First-principles data

| Compound | Symmetry | Case | Functional | Remark | Result | experimental value |
|---|---|---|---|---|---|---|
| NiPO3 | No. 12 | - | rev-vdW-DF2 | doubtful | mh* (harmonic average over directions) 3.734 m0 | - |
| Ga4NP3 | No. 160 | - | DFT (PBE) | - | atomic volume 18.6 Å³/atom | - |
| 2H-WSe2 | P63/mmc | +1.2% biaxial strain in the (0001) plane | PET-OMAD-S+D3(BJ) (machine-learned potential) | - | ΔE vs. the undeformed cell 4.309 meV/atom; mean biaxial stress (tension positive) 2.992 GPa | - |
| Li2BeSiO4 | C2221 | - | DFT (PBEsol) | - | atomic volume 9.1 Å³/atom | Li2BeSiO4 (Pc): volume = 8.88 Å³/atom (diffraction) |